r2SCAN gives Zr6RuSb2 (P-62m) a room-temperature resistivity of 130.0 μΩ·cm. r2SCAN gives MgPt₅P (P4/mmm) a room-temperature resistivity of 15.0 μΩ·cm. r2SCAN gives IrTe₂ (P3̄m1) a room-temperature resistivity of 45.0 μΩ·cm. In the lab, IrTe2 (C2/m) shows a resistivity of 120 μΩ cm (polycrystal, 300 K, PPMS resistivity). PBEsol gives L12 FePt₃ a room-temperature resistivity of 22.0 μΩ·cm. r2SCAN predicts that La₃Mg₃In₈ (Immm) has a room-temperature resistivity of 47.0 μΩ·cm. r2SCAN predicts that Cu₇Ge (Fm3̄m) has a room-temperature resistivity of 6.3 μΩ·cm. r2SCAN predicts that Sr₃Pd₄Ge₄ (Immm) has a room-temperature resistivity of 42.0 μΩ·cm. PBEsol predicts that Fe5B3 (I4/mcm) has a room-temperature resistivity of 45.0 μΩ·cm. PBEsol gives Ca₂Ni₁₂As₇ (P6̄) a room-temperature resistivity of 87.0 μΩ·cm. PBEsol+SOC gives Li₅Tl₂ (R3̄m) a room-temperature resistivity of 23.0 μΩ·cm. PBEsol+SOC gives HfAg (P4/nmm) a room-temperature resistivity of 15.0 μΩ·cm. r2SCAN predicts that ZrTaC₂ (R3̄m) has a room-temperature resistivity of 17.0 μΩ·cm.